At the r²SCAN0 level, KCa23Zr3TaO32 (space group Amm2, no. 38) shows a theoretical band gap of 6.72 eV. According to r²SCAN+rVV10, Ba2Sr2ZnTiSb2O12 (space group R-3, no. 148) has a theoretical band gap of 2.98 eV. At the r²SCAN level, RuIrSiP (space group Pmn2_1, no. 31) shows a theoretical band gap of 0.00 eV. At the HSE06 level, HgBeTe2 (space group P-4m2, no. 115) shows a theoretical band gap of 1.21 eV. According to HSE06, Mg3Te2Se (space group Cmc2_1, no. 36) has a theoretical band gap of 3.37 eV. Experiment gives Ge0.9Sn0.1 (alloy, Fd-3m) a smallest direct gap of 0.53 eV (film, 59 nm, 82 K, photovoltage spectroscopy). According to HSE06, SnGe9 (space group P21) has a theoretical band gap of 0.37 eV. At the r²SCANh level, Si16C15N (space group Cm) shows a theoretical band gap of 1.76 eV. According to r²SCAN, Li2Si2O5 (space group Ccc2) has a theoretical band gap of 5.95 eV. According to HSE06, ZrRuTe (space group P4/nmm, no. 129) has a theoretical band gap of 0.00 eV. According to r²SCAN+U, Sr6Mn2Fe2O13 (space group Pc, no. 7) has a theoretical band gap of 0.00 eV. At the r²SCAN+rVV10 level, GaTeI (space group Pnnm, no. 58) shows a theoretical band gap of 1.87 eV. At the G0W0 with spin-orbit coupling level, Mg15Ti16RuO48 (space group R3, no. 146) shows a theoretical band gap of 2.18 eV. According to r²SCAN, Ti2IrO6 (space group P4_2/mnm, no. 136) has a theoretical band gap of 0.00 eV. At the r²SCANh level, NiGa16TiSn6O40 (space group P1, no. 1) shows a theoretical band gap of 2.54 eV. According to r²SCAN0, Lu5CdSc5SiO18 (space group Pc) has a theoretical band gap of 6.03 eV. According to HSE06, NbVO5 (space group P4/n, no. 85) has a theoretical band gap of 3.23 eV.